First-principles data

BaLa2Pt (R-3m) / HSE06 / θD from elastic constants: 94.45 K
AlAgAu4 (No. 12) / PBEsol / cell volume per atom: 17 Å³ per atom
AlZn2AgLa4 (No. 12), C2/m configuration / r2SCAN (remark: doubtful: it includes the strain energy of another functional's geometry) / energy relative to the R-3m ordering: -1.068 meV per atom
Ni3W (No. 223) / PBEsol (remark: without LO-TO splitting) / highest optical phonon frequency at Γ: 422 cm-1
Co6ZrGe6 (No. 191) / PET-OMat-S (machine-learned potential) / cell volume per atom: 13 Å³ per atom; vs expt.: volume = 13.32 Å³/atom (diffraction)
Hf4Ru5Zn (P4/mmm) / PBEsol+DMFT / maximum PM-phase persistent d-shell moment: 0.081 Bohr magnetons / maximum instantaneous local moment of a d shell: 1.450 Bohr magnetons / m*/m_band: 1.103
C2H8Cl2N4Se2Zn (No. 2) / TM / calculated band gap: 3.6 eV
LaMnRuP2 (F222) / SOGGA / electronic density of states near the Fermi level (within about 0.4 eV): 0.603 states/eV per atom